Simulation summary

Y2ScGaN4 in No. 139 by PBE -> Hill shear modulus 107.3 GPa, Young's modulus E in the Hill approximation 262.8 GPa, elastic stiffness coefficient c11 297.0 GPa, elastic stiffness coefficient c12 96.27 GPa, elastic stiffness coefficient c13 102.0 GPa, elastic stiffness coefficient c33 244.6 GPa
CaBaZr2O6 in No. 99 by rigid-ion Morse (force field) (remark: doubtful) -> Hill shear modulus 97.54 GPa, Young's modulus E in the Hill approximation 248.4 GPa, elastic stiffness coefficient c11 398.0 GPa, elastic stiffness coefficient c12 77.36 GPa, elastic stiffness coefficient c13 72.56 GPa, elastic stiffness coefficient c33 400.8 GPa
KScZr2O6 in No. 38 by MACE-MPA-0 (machine-learned potential) -> Hill shear modulus 30.82 GPa, Young's modulus E in the Hill approximation 85.22 GPa, VRH Poisson's ratio 0.383, longitudinal wave speed cL in a polycrystal 6.304 km/s, vt (polycrystal) 2.749 km/s, Debye temperature from elastic constants 376.8 K
beta-SnTe by WC -> Hill shear modulus 31.67 GPa, Young's modulus E in the Hill approximation 78.02 GPa, elastic stiffness coefficient c11 138.8 GPa, elastic stiffness coefficient c12 3.26 GPa, elastic stiffness coefficient c44 17.96 GPa, VRH Poisson's ratio 0.232; vs measured: shear modulus = 19.7 GPa (ultrasonic pulse echo), Young's modulus = 51.2 GPa (ultrasonic pulse echo), C11 = 112.5 GPa (298 K), C12 = 7.5 GPa (298 K), C44 = 9.69 GPa (298 K), Poisson's ratio = 0.267 (isotropic average of measured elastic constants)
InBPSb in No. 25 by PET-MAD-S 1.6 (machine-learned potential) (remark: doubtful: the cell is unstable against strain in DFT) -> Hill shear modulus 25.07 GPa, Young's modulus E in the Hill approximation 66.73 GPa, VRH Poisson's ratio 0.331, longitudinal wave speed cL in a polycrystal 4.276 km/s, vt (polycrystal) 2.149 km/s, Debye temperature from elastic constants 258.9 K
Zr2TaNbN4 in No. 25 by SevenNet-0 (machine-learned potential) -> Hill shear modulus 105.3 GPa, Young's modulus E in the Hill approximation 283.2 GPa, VRH Poisson's ratio 0.344, longitudinal wave speed cL in a polycrystal 6.931 km/s, vt (polycrystal) 3.378 km/s, Debye temperature from elastic constants 500.3 K
CoCu3Al4 in No. 156 by PET-OMat-S (machine-learned potential) -> Hill shear modulus 38.09 GPa, Young's modulus E in the Hill approximation 102.3 GPa, elastic stiffness coefficient c11 169.8 GPa, elastic stiffness coefficient c12 91.56 GPa, elastic stiffness coefficient c13 75.51 GPa, elastic stiffness coefficient c33 157.8 GPa
Li2TeO3 in No. 9 by MACE-MPA-0 (machine-learned potential) -> Hill shear modulus 24.71 GPa, Young's modulus E in the Hill approximation 63.52 GPa, VRH Poisson's ratio 0.285, longitudinal wave speed cL in a polycrystal 4.510 km/s, vt (polycrystal) 2.472 km/s, Debye temperature from elastic constants 349.2 K